Calculated properties

* alpha-gallium telluride: PBE+D3(BJ) cell parameter a 17.09 Å, cell length b 4.107 Å, c lattice constant 10.35 Å; vs experimental value: a = 17.404, b = 4.077, c = 10.456 Å (on the paper's own axes)
* vanadium tungsten nitride (VW2N3) (P-6m2), neutral tungsten-on-vanadium antisite (W_{V}), 24-atom supercell: r²SCAN density of states N(E) averaged over approximately E_F ± 0.4 eV 0.466 states/eV per atom
* lithium gold phosphide (Li2AuP) (P63/mmc): r2SCAN+SOC calculated electronic band gap 0.00 eV
* Ge3C (P3m1): GFN1-xTB (tight binding) V/N 18.4 Å³ per atom
* Ba2ZrTiO6 (P4mm): HSE06 calculated widest DOS gap near the Fermi level E_F 4.047 eV, calculated occupied-unoccupied gap 4.047 eV; vs experimental value: Ba2ZrTiO6 (alloy, Pm-3m): band gap = 3.3 eV (diffuse reflectance)
* Hf3SSe5 (Cm): PET-OMat-S+D3(BJ) (machine-learned potential) (remark: without LO-TO splitting) maximum zone-center phonon frequency (no LO-TO splitting) 291 1/cm
* indium gallium aluminum nitride (InGaAl2N4) (P-42m), neutral vacant indium site (Va_{In}), 32-atom supercell: LDA calculated widest DOS gap near the Fermi level E_F 1.187 eV
* In2Ga6Se5S3 (P3m1): MACE-MPA-0+D3(BJ) (machine-learned potential) G_H 18.58 GPa, Hill Young's modulus E_H 46.58 GPa, stiffness matrix element C11 75.91 GPa, stiffness matrix element C12 25.67 GPa, stiffness matrix element C13 10.43 GPa, stiffness matrix element C33 49.28 GPa
* NbTiCN (I-4m2): PBEsol mass density 6.764 g/cm^3, ⟨d_NN⟩ 2.139 Å, cell parameter a 4.337 Å, c lattice constant 8.709 Å, mean nearest-neighbour (NN) distance of nitrogen for a coordination number of 6 2.188 Å, mean nearest-neighbour (NN) distance of carbon for a coordination number of 6 2.156 Å
* dinickel silicide (Pnma), (010)-oriented surface, 7.4 Å thick layer: PBEsol electron work function 5.02 eV; vs experimental value: Ni2Si (Pnma): work function = 4.94 eV
* ilmenite-type manganese metagermanate: WC maximum atom-resolved spin moment 4.405 μB; vs experimental value: ordered moment = 4.6 μB (for Mn, 4.2 K, time-of-flight neutron powder diffraction)
* boron antimonide (F-43m), (110)-oriented surface, 5.5 Å thick layer: HSE03 electron work function 5.24 eV
* hcp gold (P63/mmc): r²SCAN (remark: doubtful) density of states N(E) averaged over approximately E_F ± 0.4 eV 0.281 states/eV per atom
* NaLaOSe (R3m), (11-20)-oriented surface, 16.0 Å thick layer: PBE+D3 electron affinity (EA) 1.74 eV
* B2 ruthenium aluminide, neutral vacant aluminum site (Va_{Al}), in the ruthenium-rich limit, using a cell of 32 atoms: PBE E_f 3.03 eV
* Fe-Co compound Fe7Co (Im-3m), nickel replacing cobalt (Ni_{Co}), 1-in-4 replacement: LDA cell parameter a 5.512 Å, average distance from the dopant site to its 8 nearest neighbors 2.404 Å, change in average atomic volume -0.032 %
* Cd2HgS2Se (P3m1), (11-20)-oriented surface, 6.4 Å thick layer: PBE electron affinity (EA) 4.41 eV
* CaHgF2I2 (R-3m): PET-MAD-S 1.6 (machine-learned potential) ΔE_f -2.16 eV atom⁻¹
* WGeSi (C2/m), neutral vacant tungsten site (Va_{W}), 36-atom cell, chemical potentials of the pure elements: PET-OMAD-S (machine-learned potential) E_f 2.57 eV
* IrCo6 (C2/m), (100) surface, 12.4 Å film: PBEsol surface energy σ 2.56 J/m²
* LuBiV2O8 (I-4): mBJ electron effective mass m* 2.90 m_0
* Ta2AsP (Imm2): MACE-MPA-0 (machine-learned potential) (remark: without LO-TO splitting) maximum zone-center phonon frequency (no LO-TO splitting) 340 1/cm
* tetragonal barium peroxide, (110)-oriented surface, 16.0 Å thick layer: HSE06@PBE (remark: doubtful: the cell, or its vacuum, may be too small for this result) electron affinity (EA) 0.71 eV
* barium disilicide (I41/amd), (110)-oriented surface, 8.3 Å thick layer: revPBE calculated electronic band gap 0.00 eV; vs experimental value: bulk BaSi2 (phase not stated): band gap = 1.3 eV (approximate value)
* WMo3S4Se4 (P3m1), arsenic replacing sulfur (As_{S}) (site 2 of 4), dopant: As, 6.25%: PBE+D3(BJ) cell parameter a 3.221 Å, c lattice constant 24.64 Å, average distance from the dopant site to its 3 nearest neighbors 2.515 Å, change in average atomic volume -0.162 %
* B2CSe (R3m), ultrathin sheet, layer count 2: LDA (remark: doubtful) electron affinity (EA) 4.01 eV
* titanium nitride: r²SCAN density of states N(E) averaged over approximately E_F ± 0.4 eV 0.404 states/eV per atom
* CdZnTe2 (R3m), (11-20) surface, 4.4 Å film: SevenNet-l3i5+D3(BJ) (machine-learned potential) surface energy σ 0.31 J/m²
* 4H-zinc sulfide, (10-10)-oriented surface, 16.7 Å thick layer: Stillinger-Weber (force field) surface energy σ 1.03 J/m²
* Ge5SiN8 (R-3m), neutral vacant nitrogen site (Va_{N}) (next to 4 Ge), 28-atom cell, chemical potentials of the pure elements: SevenNet-l3i5 (machine-learned potential) E_f 2.00 eV
* InGa2Al3As6 (Cm), (010) surface, 6.1 Å film: PET-OMAD-S (machine-learned potential) surface energy σ 0.71 J/m²
* CdSiBi2 (I-42d), (110) surface, 6.9 Å film: r²SCAN electron affinity (EA) 4.44 eV